According to DFT-HSE06, AgIn₂NiBi₂ (F222, No. 22) has a volume of 23 Å³ per atom. According to DFT-HSE06, Co₈N (Fm-3m, No. 225) (remark: doubtful: the run may have ended in a false, metastable or unconverged electronic or spin state) has a volume of 11 Å³ per atom. At the PET-MAD-S 1.6 (machine-learned potential) level, TiTa₂W₃ (P4/mmm, No. 123) shows a volume of 17 Å³ per atom. According to DFT (LDA), IrGaAl2 (Cmcm) has a volume of 15 Å³ per atom. At the DFT-HSE06 level, ordered Al₀.₅Ga₀.₅P₀.₇₅As₀.₂₅ (Fmm2, No. 42) shows a volume of 21 Å³ per atom. At the PET-OMat-S (machine-learned potential) level, CsCuCdSe₂ (Cmme, No. 67) shows a volume of 31 Å³ per atom. At the DFT-PBEsol level, InGa₂Al₃Sb₆ (P3m1, No. 156) shows a volume of 30 Å³ per atom. According to DFT-PBEsol, Rb₂Cd₂F₄BrCl (I4mm, No. 107) (at 1 GPa) has a volume of 23 Å³ per atom. At the DFT-HSE06 level, B2 PtAl (Pm-3m) shows a volume of 14 Å³ per atom. At the SevenNet-0 (machine-learned potential) level, Zr₂Co₂NiPd (C2/m, No. 12) shows a volume of 15 Å³ per atom. At the AM05 level, Au₄In₇Cu (P-43m, No. 215) shows a volume of 22 Å³ per atom. According to AM05, Al₂Se₅ (I4/m, No. 87) (-1% [100] uniaxial strain) has a volume of 24 Å³ per atom. According to DFT-HSE06, AuCuHgSiS₄ (I-4, No. 82) has a volume of 21 Å³ per atom. At the HSE06+D3 level, TeCl3 (Cm) shows a volume of 32 Å³ per atom. At the optB88-vdW level, B2NP (P3m1) (+3% biaxial strain in the (10-10) plane) shows a volume of 10 Å³ per atom. According to AM05, BaLaNi₂As₂ (P-3m1, No. 164) has a volume of 22 Å³ per atom. According to DFT-HSE06, Pb2Fe2OS2F2 (I4/mmm) has a volume of 17 Å³ per atom. At the PET-OMAD-S (machine-learned potential) level, ordered BeSn₀.₅Ge₀.₅PAs (C2, No. 5) shows a volume of 20 Å³ per atom. At the BLYP+U level, ordered CdS₀.₂Se₀.₈ (R3m, No. 160) shows a volume of 31 Å³ per atom. At the SCAN level, TiNi₂Si (P6₃/mmc, No. 194) shows a volume of 12 Å³ per atom. According to DFT-PBEsol, ordered In₀.₂₅Al₀.₇₅P₀.₇₅As₀.₂₅ (Pmm2, No. 25) ((001)-plane biaxial strain: +0.75%) has a volume of 22 Å³ per atom. Measurements on YAlO3 (P63/mmc) find a volume of 12.34 Å³/atom (diffraction). At the DFT-PBEsol level, yttrium orthoaluminate (YAlO₃) (Imma, No. 74) shows a volume of 10 Å³ per atom. According to DFT-PBEsol, Rb3TeF (Pm-3m) has a volume of 33 Å³ per atom. According to PET-OMat-S (machine-learned potential), tin carbide (SnC) (P4₂/mnm, No. 136) has a volume of 17 Å³ per atom.